Ba2IrO4 in #139 (under +3.6% shear between [100] and [001]) was studied in HSE06 (remark: without LO-TO splitting), where its maximum zone-center phonon frequency (no LO-TO splitting) equals 585 1/cm.

MoNi2 in #63 was studied in SevenNet-l3i5 (machine-learned potential) (remark: without LO-TO splitting), where its maximum zone-center phonon frequency (no LO-TO splitting) equals 241 1/cm.

RhNiZn2 in #123 was studied in vdW-DF3-opt2 (remark: without LO-TO splitting), where its maximum zone-center phonon frequency (no LO-TO splitting) equals 275 1/cm.

Within PET-MAD-S 1.6+D3(BJ) (machine-learned potential), Al5AsSb4 in #8 (remark: without LO-TO splitting) is found to have a maximum zone-center phonon frequency (no LO-TO splitting) of 344 1/cm.

Within GGA-PBEsol, RbNaIn2Br4 in P2/m (on the lattice of KNaIn2Br4) (remark: without LO-TO splitting) is found to have a maximum zone-center phonon frequency (no LO-TO splitting) of 126 1/cm.

Within PET-OMat-S (machine-learned potential), In7P2As2Sb3 in #160 (uniaxially strained by -2.4% along [0001]) (remark: without LO-TO splitting) is found to have a maximum zone-center phonon frequency (no LO-TO splitting) of 294 1/cm.

Within GGA-PBEsol, SrCaNI in P-3m1 (-1.5% biaxial strain in the (0001) plane) (remark: without LO-TO splitting) is found to have a maximum zone-center phonon frequency (no LO-TO splitting) of 453 1/cm.

Within GGA-PBEsol, rutile SnO2 (+2.4% (110) biaxial strain) (remark: without LO-TO splitting) is found to have a maximum zone-center phonon frequency (no LO-TO splitting) of 700 1/cm. In experiments on unstrained SnO2 (P42/mnm), the highest zone-centre phonon is 781 cm⁻¹ (Raman).

Within N12, Ti2Co in I4/mmm (remark: without LO-TO splitting) is found to have a maximum zone-center phonon frequency (no LO-TO splitting) of 334 1/cm.

Within vdW-DF2, KTaP2 in #122 (remark: without LO-TO splitting) is found to have a maximum zone-center phonon frequency (no LO-TO splitting) of 453 1/cm.

KSnH in #40 (-3% (001) biaxial strain) was studied in r²SCAN (remark: without LO-TO splitting), where its maximum zone-center phonon frequency (no LO-TO splitting) equals 1552 1/cm.

SnGe5P6 in #8 (under 3 GPa) was studied in r2SCAN+D3(BJ) (remark: without LO-TO splitting), where its maximum zone-center phonon frequency (no LO-TO splitting) equals 394 1/cm.

SiGe in #44 (-2.4% (001) biaxial strain) was studied in PET-OMat-S (machine-learned potential) (remark: without LO-TO splitting), where its maximum zone-center phonon frequency (no LO-TO splitting) equals 460 1/cm. When Si0.5Ge0.5 (diamond-type random alloy, Fd-3m) is measured, the highest zone-centre phonon is 490 cm⁻¹ (film, 300 K, Raman scattering).

Cd7S4TeSe2 in #8 was studied in r²SCAN (remark: without LO-TO splitting), where its maximum zone-center phonon frequency (no LO-TO splitting) equals 286 1/cm.

Al5P3As2 in Imm2 was studied in GFN1-xTB (tight binding) (remark: without LO-TO splitting), where its maximum zone-center phonon frequency (no LO-TO splitting) equals 417 1/cm.

Sc3N2 in #164 (+1% (0001) biaxial strain) was studied in HSE06 (remark: without LO-TO splitting), where its maximum zone-center phonon frequency (no LO-TO splitting) equals 541 1/cm.